At the HSEsol level, orthorhombic Cu2CsI3 (Cmcm) shows a formation energy of -0.81 eV/atom.
At the r2SCAN meta-GGA level, cubic Laves phase Ir2La shows a volume of 19.0 Å³/atom. In experiments on Ir2La (Fd-3m), the volume is 18.92 Å³/atom (diffraction).
At the revPBE+D3 level, orthorhombic CuCs2Cl4 (Pnma) shows a longitudinal speed of sound of 2.25 km/s, a transverse speed of sound of 1.10 km/s and a Debye temperature of 112 K.
According to AM05, monoclinic Ti5Sr2Ba3O15 (C2/m) has a calculated least direct gap of 1.92 eV. Experimentally, Ba0.6Sr0.4TiO3 (alloy, Pm-3m) has a smallest direct gap of 3.55 eV (film, optical transmission).
At the vdW-DF2 level, URu2Si2 (I4/mmm) shows a formation energy of -0.65 eV/atom.
At the r2SCAN meta-GGA level, triclinic K2B4O7 (P-1) shows a lattice constant a of 6.500 Å, a lattice constant b of 9.599 Å, a lattice constant c of 10.398 Å, a cell angle α of 89.38 degrees, a cell angle β of 77.34 degrees and a cell angle γ of 78.80 degrees.
According to PET-OMATPES (a learned potential that was trained on r2SCAN), at its own relaxed structure and not DFT's, orthorhombic Nb2CaO6 (Pbcn) has a formation energy of -2.98 eV/atom. When it is measured, the formation enthalpy is -2664 kJ/mol (powder, 298.15 K).
According to rev-vdW-DF2, orthorhombic YFeO3 (Pnma) (remark: in its own antiferromagnetic order) has a magnetic moment of 0.00 μB/atom.
At the PBE+D3 level, Fe5Y3O12 garnet shows a formation energy of -2.21 eV/atom. As measured, it has a formation enthalpy of -4980 kJ/mol (cubic garnet, powder, 298 K, oxide melt drop solution calorimetry).
At the HSEsol level, orthorhombic Lu7CsS11 (Cmce) shows a calculated band gap of 2.72 eV.
At the MS2 level, witherite (BaCO3) shows a formation energy of -2.32 eV/atom. In the lab, it shows a formation enthalpy of -1218 kJ/mol (298 K).
At the rVV10 level, alpha-FeLiPO4 shows a calculated least direct gap of 0.59 eV.
According to CAM-B3LYP, tetragonal PtS (P4_2/mmc) (at the r²SCAN equilibrium geometry) has a calculated band gap of 4.46 eV. In experiments on it, the optical gap is 0.8 eV (298 K).
According to revPBE, tetragonal Fe2Ge3 (P-4c2) has a lattice constant a of 5.578 Å and a lattice constant c of 9.050 Å. In the lab, it shows a = 5.585, c = 8.94 Å.
According to MS2, L12 Rh3Zr (Pm-3m) has a formation energy of -0.72 eV/atom.
According to optB86b-vdW, FeB-type YNi (Pnma) has a volume of 19.7 Å³/atom. In the lab, YNi (Pnma) shows a volume of 20.34 Å³/atom (diffraction).